DFT results

Nb5Se4 in I4/m, +3% biaxial strain in the (110) plane by DFT-r2SCAN → mean atomic volume 20 A^3/atom
Y2TaMoCSi2 in Cm, on the lattice of Y2CrMoCSi2 by MN15-L → electronic density of states near the Fermi level (within about 0.2 eV) 0.390 states/eV per atom
Lu3TlC in Pm-3m by DFT-r2SCAN → density ρ 11.41 g/cc, ⟨dNN⟩ 2.578 angstrom, lattice parameter a 4.761 angstrom, ⟨d⟩ from the Lu site to its 2 NNs 2.380 angstrom
α-Fe2O3 in R-3c, +2.25% shear strain between [11-20] and [0001] by DFT-PBEsol (remark: doubtful) → strain energy Es 1.361 meV per atom, shear stress 2.870 GPa
Mn2Co3NiAu2N in Fmm2, -0.75% isotropic strain within the (001) plane by DFT-HSE06 → calculated Eg 0.0 eV
Ba2AsBr in R-3m by DFT-r2SCAN (remark: doubtful) → reciprocal of the direction-averaged inverse hole effective mass 1.481 m_0
SrNbNO2 in Ima2 by vdW-DF → mean atomic volume 14 A^3/atom
Zn3P2O8 in P-1 by MACE-MPA-0 (machine-learned potential) → mean atomic volume 12 A^3/atom [lab value: Zn3P2O8 (C2/c): volume = 12.80 Å³/atom (diffraction)]
PbCd4Se2Te3 in I-4m2 by DFT-PBEsol → enthalpy of formation -0.4 eV/atom
CsLuS2 in R-3m by DFT-r2SCAN → mean atomic volume 28 A^3/atom
Ga3B5N6Sb2 in Pm by DFT-HSE06 (remark: doubtful: the cells may differ in a second way, such as a distortion that only some of them made, so their differences needn't come from the stated change) → calculated Eg 0.3 eV
spinel Y2CdS4 in Fd-3m by DFT-r2SCAN → effective mass of electrons 0.26 m_0
Pd3TeSe5 in R3 by DFT (LDA) → electronic density of states near the Fermi level (within about 0.2 eV) 0.437 states/eV per atom
AuNiP in P4/nmm by DFT-r2SCAN → enthalpy of formation -0.1 eV/atom
wurtzite CdTe in P63mc by DFT-PBEsol → mean atomic volume 34 A^3/atom [lab value: CdTe (F-43m): volume = 34.01 Å³/atom (diffraction)]
Zr3Co2Ga3 in P-62m by DFT-r2SCAN → density ρ 7.501 g/cc, ⟨dNN⟩ 2.645 angstrom, lattice parameter a 6.830 angstrom, length of lattice vector c 3.292 angstrom, ⟨d⟩ from the Ga site to its 12 NNs 2.932 angstrom
TiMo6Cr in Cmmm by DFT-PBEsol → calculated Eg 0.0 eV
W2Si3C5 in Imm2 by TPSS (remark: doubtful: it includes the strain energy of another functional's geometry) → enthalpy of formation 0.3 eV/atom
C3H5N3O8 in Cmc2_1 by r2SCAN+D3(BJ) → mean atomic volume 10 A^3/atom [lab value: volume = 10.48 Å³/atom (293 K, diffraction)]
antiperovskite Y3TlC in Pm-3m by DFT-r2SCAN → polycrystalline shear modulus in the Voigt-Reuss-Hill approximation 70.57 GPa, E_VRH 165.1 GPa, C11 184.8 GPa, C12 32.56 GPa, C44 67.09 GPa, VRH Poisson's ratio 0.170
TiRh6Al5 in Cmmm by PET-OMat-S (machine-learned potential) → frequency of the lowest Γ-point optical mode (negative values denote imaginary frequencies) 125.7 1/cm
CClN in I4mm by BLYP+D3 (remark: doubtful: it relaxed to a cell whose proportions differ from the given one's by over 8%) → mean atomic volume 22 A^3/atom [lab value: CClN (Pmmn): volume = 21.63 Å³/atom (diffraction)]
HfInS2 in R-3m by mBEEF → mean atomic volume 25 A^3/atom
HfPd2NiGe2 in P-4m2 by DFT-r2SCAN → mean atomic volume 16 A^3/atom